With HSE06, we obtain for Rb3NaTe2 [Pmn21] an atomic volume of 42.4 Å^3/atom.
With r2SCAN, we obtain for Sc2SbTe [R-3m, no. 166] an atomic volume of 25.5 Å^3/atom.
Calculations on BaPdAs [P213] with r2SCAN yield an atomic volume of 26.1 Å^3/atom.
With HSE06, we obtain for SnBeNa2S4 [I-4, no. 82] an atomic volume of 22.6 Å^3/atom.
Calculations on Sr2TeBr2 [R-3m] with r2SCAN+rVV10 yield an atomic volume of 36.8 Å^3/atom.
With r2SCAN+rVV10, we obtain for Ge3AsP2 [C2/m, no. 12] an atomic volume of 22.2 Å^3/atom.
With r2SCAN+rVV10, we obtain for Ni3Co4 [P63/m, no. 176] an atomic volume of 10.5 Å^3/atom.
Calculations on Ti10SrK2O22 [Cm, no. 8] with r2SCANh yield an atomic volume of 12.5 Å^3/atom.
With r2SCAN, we obtain for Au5BaSi2 [Pnma, no. 62] an atomic volume of 20.9 Å^3/atom.
With r2SCAN, we obtain for AlZn2Ta [P4/mmm, no. 123] an atomic volume of 14.9 Å^3/atom.
With r2SCAN, we obtain for Hf5Te4 [I4/m, no. 87] an atomic volume of 24.2 Å^3/atom.
With r2SCAN, we obtain for BaAu2O4 [I41/a] an atomic volume of 15.4 Å^3/atom. Measurements on it find a volume of 15.14 Å³/atom (diffraction).
Calculations on AuPd7As2 [I4/mmm, no. 139] with r2SCAN yield an atomic volume of 16.2 Å^3/atom.
With r2SCAN+U, we obtain for Ruddlesden-Popper Fe2Sr3O6 [I4/mmm, no. 139] an atomic volume of 13.8 Å^3/atom.
With r2SCANh, we obtain for W2K2O7 [P21/c, no. 14] an atomic volume of 14.5 Å^3/atom. Experiment gives it a volume of 14.36 Å³/atom (diffraction).
Calculations on TaMnO4 [P21/c, no. 14] with r2SCAN yield an atomic volume of 11.1 Å^3/atom.
With r2SCAN, we obtain for InTiZrN [P-3m1, no. 164] an atomic volume of 15.9 Å^3/atom.
With r2SCAN, we obtain for AgPd3 [Cmmm, no. 65] an atomic volume of 15.4 Å^3/atom.
With HSE06, we obtain for InSe3 [P1, no. 1] an atomic volume of 32.2 Å^3/atom.
With r2SCAN+U, we obtain for V4Ni2O9 [P1, no. 1] an atomic volume of 9.9 Å^3/atom.
Calculations on Ga3ZnTi5 [P63/mcm, no. 193] with r2SCAN yield an atomic volume of 15.8 Å^3/atom.
With r2SCAN, we obtain for Pb2Pt [I4/mcm, no. 140] an atomic volume of 23.8 Å^3/atom.
Calculations on V4Ba3O13 [C2/c, no. 15] with r2SCAN+U yield an atomic volume of 16.9 Å^3/atom. In the lab, V4Ba3O13 (C2/c) shows a volume of 16.68 Å³/atom (diffraction).
With r2SCAN, we obtain for Ti5Si [R32, no. 155] an atomic volume of 16.2 Å^3/atom.